DFT results

PBEsol run on MnRuP₄ in P2/m (remark: without LO-TO splitting) finished: highest zone-center phonon = 456 cm⁻¹
PBEsol run on Zr₄RuCu in Cmmm (remark: without LO-TO splitting) finished: highest zone-center phonon = 227 cm⁻¹
PBEsol run on Cd₂PCl₂ in C2/m (remark: without LO-TO splitting) finished: highest zone-center phonon = 460 cm⁻¹
HSE06 run on Pb₂MgSnTe₄ in R3m, +1% equibiaxial strain in (112̄0) (remark: without LO-TO splitting) finished: highest zone-center phonon = 200 cm⁻¹
HSE06 run on Ta₂GaC MAX phase in P6₃/mmc, +1.2% equibiaxial strain in (0001) (remark: without LO-TO splitting) finished: highest zone-center phonon = 681 cm⁻¹
Stillinger-Weber (force field) run on cinnabar cadmium telluride in P3₁21 (remark: without LO-TO splitting) finished: highest zone-center phonon = 143 cm⁻¹; vs measured: CdTe (F-43m): highest zone-centre phonon = 141 cm⁻¹ (Raman scattering)
r²SCAN run on magnesium metagermanate ilmenite (remark: without LO-TO splitting) finished: highest zone-center phonon = 714 cm⁻¹; vs measured: highest zone-centre phonon = 722 cm⁻¹ (powder, Raman and infrared spectroscopy)
r²SCAN run on NiCu₂In₄ in R3̄m (remark: without LO-TO splitting) finished: highest zone-center phonon = 237 cm⁻¹